DFT results

Compound & Symmetry & Case & Theory & Result & measured \\
\hline
Nb$_5$MoN$_6$ & P$\bar{6}$m2 & - & r2SCAN & cell length a 2.944 Å; unit-cell parameter c 17.16 Å; density 8.306 g/cm³; avg. NN distance r$_{NN}$ 2.215 Å & - \\
MoAl$_2$ & I4/mmm & - & PBEsol & cell length a 3.214 Å; unit-cell parameter c 8.782 Å; density 5.487 g/cm³; avg. NN distance r$_{NN}$ 2.672 Å & - \\
hexagonal Laves phase HfAl$_2$ & - & under biaxial strain of +0.8% in the (0001) plane & PBEsol & cell length a 5.251 Å; unit-cell parameter c 8.605 Å; density 7.516 g/cm³; avg. NN distance r$_{NN}$ 2.745 Å; minimum first-shell distance around Al 2.557 Å; longest Al–X distance (X = first-shell neighbor) 2.694 Å & unstrained HfAl2 (P63/mmc): a = 5.25, c = 8.68 Å, density = 7.532 g/cm³ (X-ray) \\
Ca$_3$Fe$_2$W$_2$O$_{12}$ & Pm & - & PBE+U & cell length a 5.501 Å; lattice parameter b 5.527 Å; unit-cell parameter c 7.735 Å; β (conventional cell) 90.10 degrees & - \\
VW$_4$Si$_{10}$ & I4/mmm & pressure: 2 GPa & PBE & cell length a 3.199 Å; unit-cell parameter c 39.18 Å; density 8.838 g/cm³; avg. NN distance r$_{NN}$ 2.576 Å; minimum first-shell distance around W 2.601 Å; longest W–X distance (X = first-shell neighbor) 2.661 Å & - \\
barium tin oxide (BaSnO$_3$) & Imma & - & PBE & cell length a 5.910 Å; lattice parameter b 8.358 Å; unit-cell parameter c 5.910 Å; density 6.918 g/cm³; avg. NN distance r$_{NN}$ 2.259 Å & BaSnO3 (Pm-3m): density = 7.24 g/cm³ \\
PtRu2GaAl2 & Cmmm & at 5 GPa & PBE & cell length a 4.209 Å; lattice parameter b 12.59 Å; unit-cell parameter c 3.082 Å; density 10.59 g/cm³; avg. NN distance r$_{NN}$ 2.571 Å; minimum first-shell distance around Ga 2.558 Å & - \\
YLuTa$_2$O$_8$ & P2 & pressure: 4.5 GPa & PBEsol & cell length a 5.032 Å; lattice parameter b 5.298 Å; unit-cell parameter c 5.208 Å; density 9.068 g/cm³; avg. NN distance r$_{NN}$ 1.964 Å; minimum first-shell distance around O 1.869 Å & - \\
SnHf$_2$SiO$_8$ & P2 & - & PBE & cell length a 4.714 Å; lattice parameter b 5.577 Å; unit-cell parameter c 5.090 Å; density 7.850 g/cm³; avg. NN distance r$_{NN}$ 1.917 Å; β (conventional cell) 92.82 degrees & - \\
Na4Cu2CrO6 & Cm & - & PBE+U & cell length a 11.45 Å; lattice parameter b 8.487 Å; unit-cell parameter c 8.379 Å; β (conventional cell) 108.7 degrees & - \\
LaNi2Ge2 & I4/mmm & - & PBEsol & cell length a 4.157 Å; unit-cell parameter c 9.770 Å; density 7.901 g/cm³; avg. NN distance r$_{NN}$ 2.533 Å & a = 4.187, c = 9.918 Å (CeAl2Ga2 type) \\
ordered Hf$_{0.5}$Ti$_{0.5}$Si$_2$ & Amm2 & - & PBEsol & cell length a 3.599 Å; lattice parameter b 3.583 Å; unit-cell parameter c 13.88 Å; density 6.283 g/cm³; avg. NN distance r$_{NN}$ 2.521 Å; minimum first-shell distance around Si 2.401 Å & - \\